[HSE] alpha-zirconium nitride chloride: calculated minimum vertical gap between the valence and conduction bands = 2.89 eV [measured: ZrNCl (R-3m): smallest direct gap = 3.4 eV (at an unstated temperature, by optical absorption)]
[HSE] pavonite (AgBi₃S₅): calculated minimum vertical gap between the valence and conduction bands = 1.14 eV [measured: band gap = 0.6 eV (polycrystal, 295 K, diffuse reflectance absorption edge)]
[r2SCAN+rVV10] barium chromium bromide (BaCrBr₄) [#140]: calculated minimum vertical gap between the valence and conduction bands = 1.84 eV
[HSE] LaSnF7 [Pmmn]: calculated minimum vertical gap between the valence and conduction bands = 7.04 eV
[HSE] strontium lutetium copper telluride (SrLuCuTe₃) [#62]: calculated minimum vertical gap between the valence and conduction bands = 1.33 eV, mass per unit volume = 6.49 g/cm3, energy relative to competing phases = -13 meV atom⁻¹
[r2SCAN+U] iron aluminate [#141]: calculated minimum vertical gap between the valence and conduction bands = 2.97 eV
[GGA-PBE] Mg₃OCl₄ [#46]: calculated minimum vertical gap between the valence and conduction bands = 4.87 eV
[HSE] lithium zinc arsenide [#186]: calculated minimum vertical gap between the valence and conduction bands = 1.45 eV [measured: LiZnAs (F-43m): band gap = 1.51 eV (300 K, optical absorption edge)]